Calculated properties

crystal, symmetry, case, functional, remark, result, observed
InSbTe3, "R3m, #160", -, PBE+D3, doubtful: it includes the strain energy of another functional's geometry, formation energy -0.21 eV atom⁻¹, -
Co2NiSi6, "P-3m1, #164", -, DFT (PBEsol), -, lattice constant a 3.758 Å; unit cell dimension c 9.267 Å, -
Ga2PAs, "P3m1, #156", "(11-20) slab, 5.9 Å slab", DFT (PBEsol), -, electron affinity χ 4.61 eV, -
Au2MgZnPt8, "Cm, #8", -, DFT (PBE), doubtful: it includes the strain energy of another functional's geometry, mixing energy relative to AuMgPt4 and AuZnPt4 in the P-6 structure -0.053 meV/atom, -
monoclinic GaTe, -, "neutral Ga monovacancy (site 1 of 3), 36-site supercell, μ_Ga at the Ga-rich limit", r2SCAN meta-GGA, doubtful: it includes the strain energy of another functional's geometry, ΔEf 1.84 eV, -
Ga6PAs3Sb2, "Cm, #8", "S dopant on an As site (6-fold site), 16.7% S doping", DFT (PBEsol), -, lattice constant a 5.522 Å; b-axis lattice constant 5.385 Å; unit cell dimension c 16.34 Å; average bond length at the dopant site (6 nearest neighbors) 2.669 Å; per-atom volume change ΔV/V0 -0.058 %, -
rock-salt HfC, -, "(110) slab, 9.9 Å slab", WC, -, WF 3.56 eV, HfC (Fm-3m): work function = 3.4 eV
HfTiBr5Cl3, P1, -, PBE+D3(BJ), -, cell volume per atom 29.2 Å^3/atom, -
GeSi3, "C2/m, #12", "Ga dopant on a Ge site, substitution level 1/8", DFT (PBE), -, computed width of the largest electronic gap close to EF 0.516 eV; computed energy gap between occupied and unoccupied states 0.000 eV, -
Si2CGe, "P3m1, #156", "Bi dopant on a Ge site, substitution level 1/9", DFT (PBE), -, electronic density of states near the Fermi level (within about 0.4 eV) 0.265 states/eV per atom, -
Ga4P2AsSb, "P3m1, #156", -, MACE-MPA-0 (machine-learned potential), -, Voigt–Reuss–Hill shear modulus 33.35 GPa; Hill Young's modulus EH 85.42 GPa; C11 103.3 GPa; C12 42.62 GPa; C13 38.30 GPa; C33 143.2 GPa, -
Mn2CdSi, P4/mmm, "(110) surface, 5.8 Å film", DFT-LDA, doubtful: it includes the strain energy of another functional's geometry, surface energy γ 1.63 J/m², -
TiNbSi2, "Immm, #71", -, DFT (PBEsol), -, lattice constant a 3.537 Å; b-axis lattice constant 4.474 Å; unit cell dimension c 7.504 Å; mass per unit volume 5.508 g/cm³; mean NN distance 2.566 Å; smallest interatomic separation 2.554 Å, -
HfSeTe, "P3m1, #156", "free-standing 2D crystal, N = 3 layers", PBE+D3(BJ), -, electronic density of states near the Fermi level (within about 0.2 eV) 0.220 states/eV per atom, -
tetragonal PbTiO3, P4mm, "neutral Ti vacancy, 30-atom cell", HSE06 hybrid DFT, -, computed width of the largest electronic gap close to EF 1.970 eV; computed energy gap between occupied and unoccupied states 0.412 eV, -
CoTe2, "Pnnm, #58", "Ni dopant on a Co site, substitution level 1/8", MACE-MPA-0 (machine-learned potential), -, energy of substitution 0.02 eV, -
HgSnCO, "R3m, #160", "neutral Hg monovacancy, 64-site supercell, all Δμ = 0 relative to the elemental phases", PBE+D3(BJ), doubtful: it includes the strain energy of another functional's geometry, ΔEf 2.53 eV, -
Cs2SiF6, "Fm-3m, #225", -, vdW-DF2, -, cell volume per atom 19.9 Å^3/atom, volume = 19.52 Å³/atom (diffraction)
L10 CoPt, P4/mmm, "(110) surface, 5.6 Å film", DFT (PBEsol), -, mean NN distance 2.584 Å; z_max − z_min of the slab's atomic positions 3.721 Å; smallest interatomic separation 2.562 Å, -
HfZrMo4, "F-43m, #216", "neutral Mo monovacancy, 24 atoms/cell", revPBE, -, electronic density of states near the Fermi level (within about 0.4 eV) 0.808 states/eV per atom, -
In2Sb2Te5Se, -, free-standing 2D crystal, DFT (PBEsol), -, computed band-gap energy 0.31 eV, -
rutile GeO2, P42/mnm, "(100) surface, 6.7 Å film", DFT (PBE), -, E_vac − E_VBM 8.45 eV, -
WMo, Imma, "(001) surface, 8.9 Å film", DFT (PBEsol), -, WF 4.82 eV, -
SiC, "Cm, #8", -, DFT-LDA, doubtful: it includes the strain energy of another functional's geometry, formation energy 0.58 eV atom⁻¹, "SiC (β, cubic, F-43m): formation enthalpy = -65.3 kJ/mol (298 K)"
Pb2Sn4Se3Te3, "P2/m, #10", "Bi dopant on a Sn site (site 2 of 2), substitution level 1/8", DFT (PBEsol), -, energy of substitution 0.63 eV, -
AlIn2GaO6, "R3, #146", -, DFT (PBEsol), doubtful: it includes the strain energy of another functional's geometry, formation energy -2.03 eV atom⁻¹, -
Nb2CO2Se, "P2_1, #4", "neutral Nb monovacancy (next to 2 C and 2 O), 24-site supercell, all Δμ = 0 relative to the elemental phases", r2SCAN+rVV10, doubtful: it includes the strain energy of another functional's geometry, ΔEf 4.12 eV, -
Ge5STe4, "Cm, #8", "(010) slab, 4.1 Å slab", DFT (PBEsol), -, E_vac − E_VBM 4.41 eV, -
SnGeS4, "P2/m, #10", -, r2SCAN meta-GGA, -, electron band mass 0.51 m0, -
BN, "F-43m, #216", -, DFT-LDA, -, cell volume per atom 5.8 Å^3/atom, volume = 5.91 Å³/atom (diffraction)
GeSSe, -, sheet, DFT (PBE), doubtful, WF 5.79 eV, -
Ga2TeSe, "P-3m1, #164", "free-standing 2D crystal, 1 ML", HSE06@PBE, doubtful, E_vac − E_VBM 5.81 eV, -